TiV15O24 (space group P1, triclinic)
functional: r²SCAN+U
remark: the magnetic order is undecided
magnetization M: 0.12 μB/atom

Sr2AsF (space group Pmmn)
functional: HSE06 hybrid DFT
calculated electronic band gap: 1.31 eV

SrCoSi3 (space group I4mm, tetragonal)
functional: r2SCAN meta-GGA
magnetization M: 0.00 μB/atom

TiCoNi2 (space group Amm2, orthorhombic)
functional: r2SCAN meta-GGA
density: 8.13 g/cm^3
signed distance to the hull of all other phases (positive above): 33 meV per atom
cohesive energy: 5.02 eV per atom
DOS at the Fermi level: 0.40 per eV per atom

scandium oxysulfide (space group P63/mmc, hexagonal)
functional: r²SCAN+rVV10
cell volume per atom: 13.4 A^3/atom
measured: volume = 13.43 Å³/atom (diffraction)

silver tetracyanoborate (space group P-43m, cubic)
functional: HSE06 hybrid DFT
calculated smallest valence-to-conduction band separation at the same k-point: 6.09 eV

Ni21B6Sb2 (space group Fm-3m)
functional: r2SCAN meta-GGA
magnetization M: 0.05 μB/atom

ScHfSi2 (100) surface (space group Amm2, orthorhombic)
functional: r2SCAN meta-GGA
surface energy γ: 1.66 J/m²

trirutile-type lithium hexafluoromolybdate(IV)
functional: r²SCAN+U
calculated smallest valence-to-conduction band separation at the same k-point: 1.93 eV

VCoIr (space group P63/mmc, hexagonal)
functional: PBEsol+DMFT at 600 K with a fixed double counting, paramagnetic
charge gap of the paramagnetic DMFT solution: 0.0 eV
effective mass enhancement from dynamical mean-field theory: 1.27
DMFT Sommerfeld coefficient Cel/T per formula unit: 6.2 mJ/(mol K²)
highest DMFT-calculated instantaneous local moment along the quantization axis: 1.84 Bohr magnetons
DMFT long-time local moment along one axis in the paramagnetic state, maximum over sites: 0.19 Bohr magnetons

Ba3MoO6 (space group P21/c), (11-3) surface
functional: r2SCAN meta-GGA
surface energy γ: 0.62 J/m²

orthorhombic dicalcium germanide
functional: r2SCAN meta-GGA
E_f: -0.72 eV per atom

Co3InC (space group Pm-3m, cubic)
functional: r²SCAN+DMFT at 600 K with a fixed double counting, paramagnetic
charge gap of the paramagnetic DMFT solution: 0.0 eV
highest DMFT-calculated instantaneous local moment along the quantization axis: 1.42 Bohr magnetons
DMFT long-time local moment along one axis in the paramagnetic state, maximum over sites: 0.26 Bohr magnetons

CaLaCoNbO6 (space group Pc, monoclinic)
functional: HSE06 hybrid DFT
E_f: -2.88 eV per atom

YCu4Al8 (space group I4/mmm, tetragonal)
functional: r2SCAN meta-GGA
cell volume per atom: 15.0 A^3/atom

ZrTi3As2 (space group I4mm, tetragonal)
functional: the RPA on formation and cohesion (on r²SCAN's orbitals)
remark: from hcp Zr, hcp Ti and grey As
E_f (RPA): -0.94 eV per atom

LiBeN (space group P21/c, monoclinic)
functional: r2SCAN meta-GGA
E_f: -1.00 eV per atom

InPS4 (space group I-4, tetragonal)
functional: HSE06 hybrid DFT
calculated smallest valence-to-conduction band separation at the same k-point: 3.62 eV
measured: band gap = 3.44 eV

Magnéli phase V5O9 (space group P-1, triclinic)
functional: HSE06 hybrid DFT
calculated electronic band gap: 0.84 eV
measured: band gap = 0.2 eV

CoGa6Sn2 (space group Amm2, orthorhombic), spin-unpolarized
functional: r2SCAN meta-GGA
density: 7.08 g/cm^3
cohesive energy: 3.11 eV per atom
DOS at the Fermi level: 0.325 per eV per atom

CaTi(BO3)2 (space group R-3, rhombohedral)
functional: r2SCAN meta-GGA
magnetization M: 0.00 μB/atom

Cu3Zn (space group I4/mmm, tetragonal)
functional: the RPA on formation and cohesion (on r²SCAN's orbitals)
atomisation energy per atom within the random phase approximation (RPA): 2.81 eV per atom
E_f (RPA): -0.091 eV per atom
measured: Cu3Zn (phase not stated): formation enthalpy = -30.1 kJ/mol (298 K)

In2TeS2 (11-26) surface (space group R3m, rhombohedral)
functional: r²SCAN+rVV10
surface energy γ: 0.45 J/m²

Ba2TiS4 (space group Pnma, orthorhombic)
functional: r²SCAN+rVV10
E_f: -2.14 eV per atom